formula & symmetry & case & expt. & theory & result \\
\hline
BaWN$_{3}$(001) surface & C2/m, monoclinic & slab thickness = 12.4 Å & - & DFT (r2SCAN) & calculated smallest direct gap 1.604 eV \\
calcium hexafluorotitanate (CaTiF$_{6}$) & Fm$\bar{3}$m, cubic & (001) surface, slab thickness = 8.2 Å & - & HISS & calculated smallest direct gap 8.168 eV \\
Be2ZnTe3 & Cc & (010) surface, 12.2 Å film & - & HISS+SOC & calculated smallest direct gap 2.977 eV \\
ordered WSe$_{0.5}$Te$_{1.5}$ & Cm, monoclinic & - & - & hybrid DFT (HSE06) & calculated smallest direct gap 1.427 eV \\
ilmenite zinc metastannate(10$\bar{1}$1) surface & - & slab thickness = 17.5 Å & bulk ZnSnO3 (R-3): band gap 3.7 eV (powder, optical absorption) & hybrid DFT (HSE06) & calculated smallest direct gap 3.031 eV \\
ordered Mg$_{0.5}$Cd$_{0.5}$S(010) surface & Pmc2$_{1}$, orthorhombic & slab thickness = 21.1 Å & - & hybrid DFT (HSE06) & calculated smallest direct gap 3.243 eV \\
Zn$_{3}$Se$_{2}$Te(100) surface & I$\bar{4}$m2, tetragonal & slab thickness = 4.1 Å & - & r2SCAN+SOC & calculated smallest direct gap 2.456 eV \\
KLi2Sb & Pmmn & (010) surface, 14.0 Å film & - & DFT (r2SCAN) & calculated smallest direct gap 1.423 eV \\
SrThBr$_{6}$ & Pmma, orthorhombic & - & - & HSE06+D3(BJ) & calculated smallest direct gap 3.801 eV; hole mass (harmonic mean over directions) 1.243 m_e \\
Ba3GeO & Pnma & (100) surface, 3.8 Å film & Ba3GeO (Pnma): optical gap 0.58 eV (at an unstated temperature, by diffuse reflectance, on a polycrystal) & hybrid DFT (HSE06) & calculated smallest direct gap 0.190 eV \\
LaO$_{2}$(010) surface & C2/m, monoclinic & slab thickness = 10.2 Å & - & DFT (PBEsol) & calculated smallest direct gap 2.558 eV \\
SrLaCuTe$_{3}$(010) surface & P2$_{1}$/m, monoclinic & slab thickness = 8.7 Å & - & WC & calculated smallest direct gap 1.353 eV \\
InAl3P3As & Cm & (010) surface, 4.0 Å film & - & hybrid DFT (HSE06) & calculated smallest direct gap 2.958 eV \\
BiSb$_{2}$GaTe$_{6}$ & Cm, monoclinic & - & - & HSE06+D3 & calculated smallest direct gap 0.732 eV \\
CdInPS(11$\bar{2}$0) surface & R3m, rhombohedral & slab thickness = 8.3 Å & - & HSE03 & calculated smallest direct gap 2.148 eV \\
GaS$_{2}$ & P$\bar{1}$, triclinic & - & - & HISS & calculated smallest direct gap 2.614 eV; hole mass (harmonic mean over directions) 2.682 m_e \\
MgGaAs(100) surface & C2, monoclinic & slab thickness = 7.4 Å & - & hybrid DFT (HSE06) & calculated smallest direct gap 0.638 eV \\
Te$_{2}$As$_{2}$Se & R$\bar{3}$m, rhombohedral & 2D sheet, 3-layer stack & - & HSE03 & calculated smallest direct gap 1.003 eV \\
Cs$_{5}$CuBi$_{2}$(11$\bar{2}$0) surface & R$\bar{3}$m, rhombohedral & slab thickness = 9.7 Å & - & hybrid DFT (HSE06) & calculated smallest direct gap 0.434 eV \\
cadmium germanium nitride (CdGeN$_{2}$) & - & slab model of the (010) surface, ~14 Å thick, indexed on the ordered crystal's axes & - & HISS & calculated smallest direct gap 2.971 eV \\
SrTiSb$_{2}$(11$\bar{2}$0) surface & R$\bar{3}$m, rhombohedral & slab thickness = 4.1 Å & - & HSEsol & calculated smallest direct gap 1.379 eV \\
PdTeI$_{2}$ & P2$_{1}$/m, monoclinic & 2D sheet, 2-layer stack & - & HSE06+D3(BJ) & calculated smallest direct gap 0.864 eV \\
ordered Ba$_{0.5}$Sr$_{0.5}$Se$_{0.5}$Te$_{0.5}$ & R3m, rhombohedral & - & - & HSEsol & calculated smallest direct gap 2.907 eV \\
CaInO2Cl & C2/m & (100) surface, 10.8 Å film & - & DFT (LDA) & calculated smallest direct gap 1.643 eV \\
RuGa2 & Fddd & - & - & HSEsol & calculated smallest direct gap 1.504 eV \\
Y$_{2}$PtSi(010) surface & Amm2, orthorhombic & slab thickness = 4.0 Å & - & TASK & calculated smallest direct gap 0.532 eV \\
GaBN$_{2}$(11$\bar{2}$0) surface & P3m1, trigonal & slab thickness = 5.7 Å & - & DFT (PBEsol) & calculated smallest direct gap 1.950 eV \\
Sc2BiSbO8 & Cmmm & - & - & HISS & calculated smallest direct gap 2.972 eV; hole mass (harmonic mean over directions) 1.613 m_e \\
ordered Cd$_{0.2}$Hg$_{0.4}$Zn$_{0.4}$Se(11$\bar{2}$0) surface & R3m, rhombohedral & slab thickness = 6.3 Å & - & DFT (PBEsol) & calculated smallest direct gap 1.219 eV \\
Hg3ZrSe2Br6 & P21/c & (001) surface, 6.8 Å film & - & hybrid DFT (HSE06) & calculated smallest direct gap 2.548 eV \\
boron monoselenide (BSe) & P$\bar{3}$m1, trigonal & 2D sheet, 3-layer stack & - & HSE06+D3 & calculated smallest direct gap 3.934 eV; hole mass (harmonic mean over directions) 8.457 m_e \\
ordered Mg$_{0.5}$Cd$_{0.5}$S$_{0.5}$Se$_{0.5}$(010) surface & Pm, monoclinic & slab thickness = 14.6 Å & - & HSE12 & calculated smallest direct gap 3.303 eV \\